Calculated properties

Crystal, Space group, Case, experiment, Functional, Remark, Result
SbVO4, I41md, -, -, vdW-DF-cx, "doubtful: the moment doesn't fit the electron count, so bands are partly filled on this k-mesh", calculated maximum gap around the Fermi energy 0.959 eV; calculated highest occupied to lowest unoccupied eigenvalue gap 0.000 eV
2H epsilon-GaSe, -, "Rh atom occupying a Ga lattice site (Rh_Ga) (site 1 of 2), substitution level 1/16", undoped GaSe (P-6m2): band gap = 2.0 eV (300 K), HSE06+D3(BJ), -, calculated maximum gap around the Fermi energy 0.281 eV; calculated highest occupied to lowest unoccupied eigenvalue gap 0.000 eV
Ag3SO4F, "P-43m, cubic", "Cd atom occupying an Ag lattice site (Cd_Ag), substitution level 1/12", -, HSE06, -, calculated maximum gap around the Fermi energy 2.228 eV; calculated highest occupied to lowest unoccupied eigenvalue gap 0.000 eV
CaPdO3, "Cmcm, orthorhombic", "neutral O vacancy (V_O) (4-fold site), 30-atom supercell", -, DD-r2SCANH, -, calculated maximum gap around the Fermi energy 0.879 eV; calculated highest occupied to lowest unoccupied eigenvalue gap 0.879 eV
NaBaIrH6, "F-43m, cubic", "neutral Na antisite on the Ir site (Na_Ir), 72-atom supercell", -, HSE06+SOC, "doubtful: the run may have ended in a false, metastable or unconverged electronic or spin state", calculated maximum gap around the Fermi energy 2.151 eV; calculated highest occupied to lowest unoccupied eigenvalue gap 1.352 eV; maximum local spin moment 0.157 μ_B
Sn2GeSiO8, Imm2, "neutral F interstitial, 36-atom cell", -, HSE06, -, calculated maximum gap around the Fermi energy 3.701 eV; calculated highest occupied to lowest unoccupied eigenvalue gap 3.701 eV; total spin magnetic moment of the cell 1 μ_B; maximum local spin moment 0.573 μ_B
Cd2STe, "P3m1, trigonal", "neutral Te antisite on the Cd site (Te_Cd) (site 4 of 6), 36-atom supercell", -, PBEsol, -, calculated maximum gap around the Fermi energy 0.297 eV; calculated highest occupied to lowest unoccupied eigenvalue gap 0.297 eV
AgInTe2, "I-42d, tetragonal", "P atom occupying an In lattice site (P_In), substitution level 1/8", "undoped AgInTe2 (chalcopyrite, I-42d): band gap = 0.97 eV (300 K)", vdW-DF2, -, calculated maximum gap around the Fermi energy 0.211 eV; calculated highest occupied to lowest unoccupied eigenvalue gap 0.211 eV
KHgTlTe, "F-43m, cubic", -, -, HSE06, -, calculated maximum gap around the Fermi energy 1.783 eV; calculated highest occupied to lowest unoccupied eigenvalue gap 1.783 eV
YSc4AlN6, "C2/m, monoclinic", -, -, HSE06, -, calculated maximum gap around the Fermi energy 1.259 eV; calculated highest occupied to lowest unoccupied eigenvalue gap 1.259 eV
Y6IrO12, "R-3, rhombohedral", "Lu atom occupying an Y lattice site (Lu_Y), substitution level 1/12", -, HSE06, -, calculated maximum gap around the Fermi energy 2.823 eV; calculated highest occupied to lowest unoccupied eigenvalue gap 2.184 eV; total spin magnetic moment of the cell 6 μ_B; maximum local spin moment 1.301 μ_B
BaAgBiTe3, "P21/m, monoclinic", "Se atom occupying a Te lattice site (Se_Te) (6-fold site), dopant: Se, 4.17%", -, HSE06, -, calculated maximum gap around the Fermi energy 1.349 eV; calculated highest occupied to lowest unoccupied eigenvalue gap 1.349 eV